- CaLu$_3$Se$_4$ [Cmmm], on the lattice of CaLa3Se4: SevenNet-0 (machine-learned potential) G$_H$ 10.84 GPa, Hill-averaged Young's modulus 28.64 GPa, ν (Hill average) 0.321, longitudinal acoustic velocity (polycrystalline average) 2.507 km s⁻¹, polycrystalline shear wave velocity 1.287 km s⁻¹, θ$_D$ from elastic constants 141.4 K
- ordered In$_{0.25}$Al$_{0.75}$P [Amm2], +2% biaxial strain in the (100) plane: WC strain-induced change in total energy 8.581 meV atom⁻¹, average in-plane stress (tensile positive) 3.076 GPa
- RbZn4As3 [P4/mmm], +1% biaxial strain in the (001) plane: LDA (remark: without LO-TO splitting) highest-frequency Γ mode without LO–TO splitting 229 cm^-1
- Au$_2$NiSn [P4/mmm]: r²SCAN atomic volume 17 Å³ per atom
- Fr$_3$HBr$_2$ [P$\bar{3}$m1], on the lattice of Fr3HCl2: r²SCAN bulk modulus B 15 GPa
- Mn$_2$Ge [P6$_3$/mmc], +2.25% biaxial strain in the (0001) plane: GGA-PBEsol strain-induced change in total energy 15.31 meV atom⁻¹, average in-plane stress (tensile positive) 8.813 GPa
- BaVO$_2$H [P4/mmm]: LDA density of states within about 0.2 eV of the Fermi energy 0.562 states/eV per atom, near-E$_F$ spin polarization -1.40 %, maximum site-projected spin moment 0.388 μ_B
- TiCoPtAl [F$\bar{4}$3m], +2.4% uniaxial strain along [001], other dimensions held: GGA-PBEsol density of states within about 0.2 eV of the Fermi energy 0.761 states/eV per atom, average Fermi velocity 2.258 10⁵ m/s, near-E$_F$ spin polarization -6.43 %, maximum site-projected spin moment 1.245 μ_B, magneto-crystalline anisotropy energy per atom (positive values indicate an easy axis) -0.063 meV atom⁻¹, magneto-crystalline anisotropy energy (MAE) per volume (positive values favour an easy axis) -0.720 MJ/m³
- Bi$_4$As$_2$O$_3$ [P$\bar{3}$m1]: SevenNet-l3i5+D3(BJ) (machine-learned potential) C$_{44}$ 6.36 GPa, ν (Hill average) 0.466
- Ba$_4$AgAuO$_6$ [Cmcm]: r²SCAN electron effective mass m* 1.45 m0
- MgZrPd2 [I-4m2]: r2SCAN-L (remark: doubtful: it includes the strain energy of another functional's geometry) formation enthalpy -0.6 eV/atom
- GeS$_2$ [P6$_3$/mmc]: r2SCAN-L (remark: doubtful: it includes the strain energy of another functional's geometry) formation enthalpy 0.1 eV/atom [experimental value: GeS2 (phase not stated): formation enthalpy = -125.4 kJ/mol (298 K)]
- Sr$_2$La$_2$NiW$_2$O$_{12}$ [R$\bar{3}$m], at 20 GPa: r²SCAN a-axis lattice constant 5.384 Å, unit-cell edge length c 25.57 Å, density 8.316 g/cm³, mean nearest-neighbour (NN) spacing 2.013 Å, shortest bond length from O to its first coordination sphere 1.825 Å, first-shell O bond distance (max.) 1.965 Å
- BaCu$_2$O$_3$ [Cmmm]: GGA-PBEsol a-axis lattice constant 3.961 Å, unit-cell edge length b 11.53 Å, unit-cell edge length c 3.848 Å, density 5.904 g/cm³, mean nearest-neighbour (NN) spacing 2.023 Å
- Y4STe5 [C2/m]: GGA-PBEsol average distance from the Y site to its 6 nearest neighbors 2.977 Å
- PbMg$_2$Se$_2$Te [Immm], +2.25% uniaxial strain along [001], other dimensions held: mTASK hole effective mass (harmonic mean over directions) 0.152 m0
- Na$_4$SrCS [P$\bar{6}$m2]: r²SCAN a-axis lattice constant 4.736 Å, unit-cell edge length c 8.421 Å, density 2.270 g/cm³, mean nearest-neighbour (NN) spacing 2.704 Å
- Tl$_2$TaSBr$_5$ [I4mm]: HSE06 atomic volume 32 Å³ per atom
- AlGaO$_3$ [C2/c], on the lattice of ScGaO3: GGA-PBEsol electron effective mass m* 0.24 m0
- Ga$_2$Al$_4$P$_3$As$_3$ [P3m1]: GGA-PBEsol formation enthalpy -0.4 eV/atom
- La$_2$YAu$_3$O$_6$ [C2/m]: SevenNet-l3i5 (machine-learned potential) atomic volume 19 Å³ per atom
- W [Pm$\bar{3}$n]: GFN1-xTB (tight binding) atomic volume 18 Å³ per atom [experimental value: volume = 16.42 Å³/atom (diffraction)]
- MgZnPb [P6$_3$/mmc]: PET-OMat-S (machine-learned potential) (remark: without LO-TO splitting) highest-frequency Γ mode without LO–TO splitting 237 cm^-1
- Co5NiCu [I4mm]: PBEsol+DMFT largest lasting magnetic moment of any d shell in the paramagnetic regime 1.070 μ_B, instantaneous d-shell moment (maximum over sites) 1.661 μ_B, quasiparticle mass enhancement 2.366